Calculations on Nb3MoS8 (R3m) with HSE06+D3(BJ) yield a volume of 17.6 Å³ per atom.
Calculations on MgHfRuPt (F-43m) with PBEsol yield a volume of 15.9 Å³ per atom.
Calculations on In4AsP3 (Pm-3m) with GFN1-xTB (tight binding) yield a volume of 19.8 Å³ per atom.
With r2SCAN, we obtain for NbV2Mn3Al6 (Imm2) a volume of 13.2 Å³ per atom.
With PET-OMat-S (machine-learned potential), we obtain for V2AuC (R-3m) a volume of 12.6 Å³ per atom.
Calculations on Pb2AlNbO6 (Fm-3m) with N12-SX yield a volume of 12.0 Å³ per atom.
Calculations on HfRuIrTl (F-43m) with PBEsol yield a volume of 16.8 Å³ per atom.
With HSE06+D3, we obtain for B2Cl3I3 (P-6) (P = 1 GPa) a volume of 32.8 Å³ per atom.
Calculations on HfMoC2 (R3m) with mBEEF yield a volume of 11.2 Å³ per atom.
Calculations on Cs2Li2PtO4 (C2/m) with SevenNet-0 (machine-learned potential) yield a volume of 15.0 Å³ per atom.
With HSE06, we obtain for Ba3MgC4N8 (R-3m) a volume of 17.5 Å³ per atom.
Calculations on BaSiP2O8 (C2/m) (P = 6 GPa) with BEEF-vdW yield a volume of 12.0 Å³ per atom.
Calculations on Hf4GaSi (I422) with PBEsol yield a volume of 18.7 Å³ per atom.
With PET-OMat-S (machine-learned potential), we obtain for Hf2C (P42/mnm) a volume of 16.4 Å³ per atom.
With PBEsol, we obtain for In2Al3GaAs4P2 (Cm) (P = 3 GPa) a volume of 22.7 Å³ per atom.
Calculations on LaCuAl3 (Fmm2) with HISS yield a volume of 19.6 Å³ per atom.
Calculations on zinc-blende cadmium telluride (F-43m) (uniaxial [110] strain of -0.8%) with MS2 yield a volume of 34.5 Å³ per atom. In the lab, unstrained CdTe (F-43m) shows a volume of 34.01 Å³/atom (diffraction).
Calculations on TaW2MoAs4 (Amm2) with PET-MAD-S 1.6 (machine-learned potential) yield a volume of 16.5 Å³ per atom.
Calculations on HfRuIBr5 (Cm) with rVV10 yield a volume of 30.1 Å³ per atom.
With HSE06, we obtain for Ba2Ir (P63mc) a volume of 44.7 Å³ per atom.
With r2SCAN, we obtain for scheelite-type calcium selenate a volume of 12.5 Å³ per atom.
Calculations on zinc-blende boron phosphide (F-43m) with PET-OMAD-S (machine-learned potential) yield a volume of 11.5 Å³ per atom. In experiments on BP (F-43m), the volume is 11.68 Å³/atom (diffraction).
Calculations on Al2Si2S3O3 (P1) with HSE06 yield a volume of 14.3 Å³ per atom.
Calculations on TaAgCo4 (F-43m) with HSE06 (remark: doubtful) yield a volume of 13.6 Å³ per atom.
Calculations on zirconium monotelluride (ZrTe) (P4/nmm) with rVV10 yield a volume of 26.3 Å³ per atom. When ZrTe (P-6m2) is measured, the volume is 23.68 Å³/atom (diffraction).
Calculations on Ag2Ga2GeO6 (C2/m) (P = 3 GPa) with r2SCAN yield a volume of 12.3 Å³ per atom.
Calculations on ZrZnGa2 (P4/mmm) with r2SCAN yield a volume of 16.5 Å³ per atom.
With PBEsol, we obtain for ScAuIn (F-43m) a volume of 22.4 Å³ per atom.
Calculations on magnesium boron nitride (Mg3BN3) (P4/mmm) (uniaxial [001] strain of +1%) with r2SCAN yield a volume of 10.7 Å³ per atom. In experiments on unstrained Mg3BN3 (P63/mmc), the volume is 12.46 Å³/atom (diffraction).
Calculations on YAlF6 (Fm-3m) (+1.5% equibiaxial strain in (001)) with LDA yield a volume of 15.5 Å³ per atom.
Calculations on L12 Pt3In with r2SCAN yield a volume of 16.2 Å³ per atom. Experiment gives Pt3In (Pm-3m) a volume of 15.86 Å³/atom (diffraction).
With r2SCAN+D3(BJ)+SOC, we obtain for HgCd2S2Te (P3m1) a volume of 28.0 Å³ per atom.